Calculated properties

compound, symmetry, theory, remark, result, expt.
Heusler MgNi2In, Fm-3m, r²SCAN, -, magnetic moment 0.00 μB/atom, -
monoclinic manganese(I) bromide, C2/m, r2SCAN+U, -, theoretical least direct gap 0.87 eV, -
rutile germanium(IV) oxide, -, DD-RSH-CAM with spin-orbit coupling, -, theoretical excess of the least direct gap over the band gap by DD-RSH-CAM 0.00 eV, -
NaLiSi3O7, C2221, DD-r2SCANH, -, theoretical band gap 8.99 eV, -
tetragonal CsCuF4, P4/mmm, PBE, -, volume 16.7 Å³/atom, -
monoclinic antimony sesquioxide, C2/m, HSE06, -, theoretical band gap 3.89 eV, "Sb2O3 (Fd-3m): optical gap 4.0 eV (roughly, for indirect transitions, at an unstated temperature, by optical measurements)"
rhombohedral AgPbCl3, R3c, r2SCAN+rVV10, -, theoretical least direct gap 3.28 eV, -
rock salt lithium fluoride, -, HSE06, -, theoretical least direct gap 11.52 eV; density 2.67 g/cm³; energy above competing phases -761 meV/atom, "band gap 13.6 eV (direct), density 2.6 g/cm³ (rock-salt)"
orthorhombic lithium metaperiodate, Pnc2, r²SCAN, -, volume 11.0 Å³/atom, LiIO4 (P21/c): volume 14.40 Å³/atom (diffraction)
orthorhombic CuNi(OH)2F2, Fdd2, r²SCAN, -, volume 8.7 Å³/atom, -
trigonal EuSi(PO4)2, P-3, "r2SCAN+U, with Eu²⁺ and U = 5 eV", -, position of the lowest empty 4f level by r2SCAN+U 13.1 eV; position of the highest filled 4f level by r2SCAN+U 2.2 eV, -
cubic perovskite cesium cadmium tribromide, -, DD-r2SCANH with spin-orbit coupling, -, excess of the least direct gap over the band gap by DD-r2SCANH 0.40 eV, -
ScSbO4, I41/a, r²SCAN, -, density 5.72 g/cm³; cohesive energy 5.44 eV/atom, -
Ag3RuO4, P-1, r²SCAN, -, density 7.49 g/cm³; energy above competing phases 1 meV/atom; cohesive energy 3.84 eV/atom, -
trigonal zirconium(IV) oxide, P-3m1, r2SCAN+D4, -, volume 14.3 Å³/atom, ZrO2 (P21/c): volume 11.72 Å³/atom (diffraction)
orthorhombic NdTl, Cmcm, PBE, -, density 9.14 g/cm³; energy above competing phases 39 meV/atom; states at Fermi level 1.15 per eV per atom, -
trigonal V2Tc3Mn, P-3m1, r²SCAN, -, density 9.14 g/cm³; energy above competing phases 21 meV/atom; cohesive energy 5.51 eV/atom; states at Fermi level 0.66 per eV per atom, -
triclinic lanthanum trihydroxide, P1, r2SCAN+D4, -, theoretical least direct gap 5.63 eV, -
rhombohedral K3Cr4F12, R-3, r2SCAN+U, -, theoretical band gap 0.79 eV, -
rhombohedral U4C2N, R-3m, r²SCAN, the magnetic order is undecided, magnetic moment 0.00 μB/atom, -
rhombohedral nickel subselenide, -, r²SCAN, -, shear modulus 54 GPa; Young's modulus 140 GPa, -
CuNi4O5, C2, r²SCAN, -, largest atomic moment 1.57 μB; magnetisation 0.00 T, -
rhombohedral copper trifluoride, R-3c, HSE06, -, theoretical band gap 3.73 eV, -
tetragonal Mn5Rh4Te5, I-4, r²SCAN, -, formation energy -0.45 eV/atom, -
monoclinic VSe4, C2/c, r2SCAN+rVV10, -, largest atomic moment 1.21 μB; magnetisation 0.00 T, -
rhombohedral LiMgTiOsO6, R3, r²SCAN, -, formation energy -2.33 eV/atom, -
tetragonal SrEuFe4P4, P4/mmm, r²SCAN, -, bulk modulus 63 GPa, -
monoclinic RbMn2I5, C2, r²SCAN, -, largest atomic moment 4.36 μB; magnetisation 0.00 T; lead of parallel spins over the best other order -36.9 meV per magnetic atom, -
tetragonal dicopper sulfide, P42/mnm, r2SCAN+rVV10, -, volume 14.6 Å³/atom, Cu2S (P43212): volume 15.02 Å³/atom (diffraction)
hexagonal K2Pt, P63/mmc, HSE06, -, theoretical least direct gap 2.01 eV, -
orthorhombic lithium magnesium germanate, Pmn21, r2SCANh, -, formation energy -2.37 eV/atom, -
orthorhombic KGd2CuS4, Cmcm, r²SCAN, -, largest atomic moment 6.95 μB; magnetisation 0.00 T; lead of parallel spins over the best other order -4 meV per magnetic atom, -